Computed values

When CsRbV2As4 [F-43m, cubic] is calculated with HSE, the volume is 36 Å^3/atom. When PtTe2 [Pa-3, cubic] is calculated with SOGGA, the volume is 23 Å^3/atom. Experimentally, PtTe2 (P-3m1) has a volume of 24.43 Å³/atom (diffraction). We ran GGA-PBEsol on FrPdS2 [Cmcm, orthorhombic] and found that its volume is 36 Å^3/atom. When BeInAlTe2Se2 [C2, monoclinic] is calculated with r²SCAN, the volume is 28 Å^3/atom.